DFT results

formula & symmetry & case & measured & method & cell volume per atom [Å3/atom] \\
\hline
BiCrO₃ (bismuth chromite) & I4̄2d, #122 & - & BiCrO3 (C2/c): volume 11.77 Å³/atom (80 K, diffraction) & PBE+U & 13 \\
Cs₃Sb₇ & P2₁, #4 & - & - & r²SCAN+rVV10 & 45 \\
DySI & P2₁/c, #14 & - & - & DFT (r2SCAN) & 28 \\
NdAgSb2 & P4/nmm & - & - & r²SCAN+rVV10 & 25 \\
LiCu₂FeO₄ & C2/c, #15 & - & - & DFT (r2SCAN) & 9 \\
RbMnF5 & C2/c & - & - & r²SCAN+U & 15 \\
RbLa3O5 & R3m & - & - & DFT (r2SCAN) & 18 \\
NiHfF6 & R-3 & - & - & r²SCAN+U & 14 \\
K₃Mn₂As₂F₁₃ & C2/m, #12 & - & - & r²SCAN+U & 15 \\
KAgS & Cmcm & - & - & DFT (PBE) & 28 \\
TiBe2 & P6/mmm & - & - & DFT (r2SCAN) & 11 \\
MgO & F-43m & no spin & MgO (Fm-3m): volume 9.34 Å³/atom (300 K, diffraction) & DFT (r2SCAN) & 12 \\
BeP2O6 & P61 & - & BeP2O6 (P21/c): volume 11.51 Å³/atom (diffraction) & r²SCAN+rVV10 & 16 \\
Ni₃Pt & I4/mmm, #139 & - & - & DFT (PBE) & 12 \\
Zr₂SnSb₃ & P2₁/m, #11 & - & - & DFT (r2SCAN) & 24 \\
Li₇Rh & P6₃/mmc, #194 & - & - & DFT (r2SCAN) & 16 \\
Sr₂NbO₃N & Cmcm, #63 & - & - & r²SCAN+rVV10 & 15 \\
NaAgI2 & I41/amd & - & - & DFT (r2SCAN) & 31 \\
KBaTiNbO₆ & R3m, #160 & - & - & DFT (r2SCAN) & 13 \\
Ge (germanium) & P3̄m1, #164 & - & Ge (Fd-3m): volume 22.63 Å³/atom (diffraction) & DFT (r2SCAN) & 23 \\
Al₈C₃N₄ & R3̄m, #166 & - & volume 10.93 Å³/atom (diffraction) & DFT (r2SCAN) & 11 \\
K₂FeTiSe₄ & P2/c, #13 & - & - & DFT (r2SCAN) & 24 \\
CrOCl (chromium(III) oxychloride) & Pmmn, #59 & - & - & PBE+U & 19 \\
CsLu₃O₄F₂ & P3̄m1, #164 & - & - & HSEsol & 15 \\